formula & space group & system & method & average volume per atom [Å³ per atom] & measured \\
\hline
MgPt$_{3}$O$_{8}$ & R$\bar{3}$m, no. 166 & - & rVV10 & 12.2 & - \\
ordered Mg$_{0.75}$Zn$_{0.25}$Se & R$\bar{3}$m, no. 166 & - & DFT-PBEsol & 19.8 & - \\
ordered Hf$_{0.5}$Zr$_{0.5}$S$_{2}$ & P$\bar{3}$m1, no. 164 & - & DFT (LDA) & 20.8 & - \\
PdIrGeSi & P4mm, no. 99 & - & DFT-r2SCAN & 14.9 & - \\
MnNiCu & I4mm, no. 107 & - & DFT-PBEsol & 11.5 & - \\
CoPd3 & P4/mmm & - & CHGNet 0.3.0 (machine-learned potential) & 14.4 & - \\
ordered Sn$_{0.5}$Ge$_{0.2}$Si$_{0.3}$ & R3m, no. 160 & pressure: 2 GPa & DFT-PBEsol & 26.6 & - \\
Mg2Cd2ZnTe5 & R3m & - & DFT-r2SCAN & 33.3 & - \\
CaMnRhP$_{2}$ & I$\bar{4}$m2, no. 119 & uniaxial [100] strain of +0.5% & MACE-MPA-0 (machine-learned potential) & 15.7 & - \\
CsRb$_{3}$TlBr$_{5}$ & P1, no. 1 & - & DFT-HSE06 & 43.1 & - \\
fergusonite lanthanum niobate & - & - & DFT-PBEsol & 13.6 & volume 13.95 Å³/atom (diffraction) \\
BaC$_{2}$N$_{2}$Se$_{2}$ & C2/c, no. 15 & - & PET-OMat-S (machine-learned potential) & 24.6 & - \\
ordered PbSe$_{0.6}$Te$_{0.4}$ & Immm, no. 71 & pressure: 1 GPa & DFT (LDA) & 28.5 & - \\
Zn3Si2GeP6 & C2 & - & B3LYP & 20.1 & - \\
zincblende cadmium telluride & - & - & r2SCAN+D3(BJ)+SOC & 34.6 & volume 34.01 Å³/atom (diffraction) \\
Au2CuSbSe4 & I-42m & - & DFT-PBEsol & 24.9 & - \\